DFT results

periclase (MgO) | HSE06 | average volume per atom 9 A^3/atom [experiment: volume 9.33 Å³/atom (298 K, diffraction)]
CsRbAu2Cl6 (space group I-4m2) | r²SCAN+rVV10 | density 4.80 g cm⁻³ | energy relative to competing phases 1 meV per atom | cohesive energy 3.00 eV per atom
ScCrTe3 (space group Fddd, #70) | r2SCAN | formation enthalpy -0.9 eV per atom
Sr2ScTaO6 (space group I4/m, #87) | PBE | net spin moment 0.0 Bohr magnetons per atom